DFT results

When W replacing Nb (W_{Nb}) in Li2NbBiO6 [R-3] (1 out of 4) is calculated with GGA-PBEsol, the lattice constant a is 5.211 Å, the lattice constant c is 14.42 Å, the mean distance from the doped site to its 6 nearest neighbours is 1.926 Å and the change in volume per atom is 0.759 %.
We ran r²SCAN on Pd [Fd-3m] and found that its lattice constant a is 7.244 Å, its density is 11.16 g/cm³, its mean distance to the nearest neighbour is 2.708 Å and its shortest distance between two atoms is 2.561 Å. As measured, Pd (cubic, Fm-3m) has a density of 12 g/cm³ (293 K).
When Sn replacing As (Sn_{As}) (site 3 of 6) in InGa5As6 [Pm] (dopant: Sn, 4.17%) is calculated with GGA-PBEsol, the lattice constant a is 7.056 Å, the lattice constant b is 4.034 Å, the lattice constant c is 10.00 Å, the mean distance from the doped site to its 4 nearest neighbours is 2.623 Å and the change in volume per atom is 0.847 %.
We ran GGA-PBEsol on As replacing Ge (As_{Ge}) (site 2 of 2) in Mg6Cu16Si7-type Hf6Ni16Ge7 (1 out of 7) and found that its lattice constant a is 11.46 Å, its mean distance from the doped site to its 8 nearest neighbours is 2.336 Å and its change in volume per atom is -0.031 %.
We ran GGA-PBE on Zn replacing Ga (Zn_{Ga}) in 2H-CuGaO2 [P63/mmc] (dopant: Zn, 25%) and found that its lattice constant a is 3.036 Å, its lattice constant c is 11.56 Å, its mean distance from the doped site to its 6 nearest neighbours is 2.068 Å and its change in volume per atom is 0.913 %.
We ran r²SCAN on ordered Sn0.5Ge0.5 [P63mc] and found that its lattice constant a is 4.319 Å and its lattice constant c is 7.122 Å.
We ran GGA-PBE on Co2ZrSi2 [Fmmm] (-1% biaxial strain in the (110) plane, indexed on the ordered cell) and found that its lattice constant a is 5.239 Å, its lattice constant b is 5.324 Å and its lattice constant c is 9.578 Å.
We ran GGA-PBEsol on P replacing C (P_{C}) in Cr3TaCN3 [P3m1] (1 out of 4) and found that its lattice constant a is 2.794 Å, its lattice constant c is 10.66 Å, its mean distance from the doped site to its 6 nearest neighbours is 2.288 Å and its change in volume per atom is 3.211 %.
When NiCu6 [C2/m] is calculated with r²SCAN, the lattice constant a is 8.351 Å, the lattice constant b is 2.527 Å, the lattice constant c is 7.526 Å, the density is 9.242 g/cm³, the mean distance to the nearest neighbour is 2.499 Å and the β of the conventional cell is 95.55 °.
We ran GGA-PBEsol on W replacing Mo (W_{Mo}) in MoP [P3m1] (+1.2% (0001) epitaxial strain, dopant fraction 1/18) and found that its lattice constant a is 3.248 Å, its lattice constant c is 3.151 Å, its mean distance from the doped site to its 6 nearest neighbours is 2.452 Å and its change in volume per atom is 0.037 %.
When ordered Cd0.5Zn0.5Se0.5Te0.5 [R3m] is calculated with DFT-LDA, the lattice constant a is 4.216 Å and the lattice constant c is 21.07 Å.
We ran r²SCAN on MgScSe2I [I-4m2] and found that its lattice constant a is 4.313 Å and its lattice constant c is 15.95 Å.
When YAuSn [P63mc] is calculated with GGA-PBE, the lattice constant a is 4.705 Å, the lattice constant c is 7.465 Å, the density is 9.388 g/cm³, the mean distance to the nearest neighbour is 2.883 Å and the shortest distance between two atoms is 2.821 Å. Experimentally, YAuSn (P63mc) has a = 4.636, c = 7.373 Å (diffraction).
When Cd replacing Zn (Cd_{Zn}) in Sn2ZnO3 [P21/m] (1 out of 4) is calculated with PBE+D3(BJ), the lattice constant a is 6.083 Å, the lattice constant b is 3.990 Å, the lattice constant c is 8.446 Å, the mean distance from the doped site to its 4 nearest neighbours is 2.326 Å and the change in volume per atom is -1.813 %.
When In2Ga4P3As3 [P3m1] is calculated with GGA-PBE, the lattice constant a is 4.065 Å and the lattice constant c is 20.26 Å.
When CdHgZn2Se4 [P3m1] is calculated with GGA-PBEsol, the lattice constant a is 4.135 Å and the lattice constant c is 13.73 Å.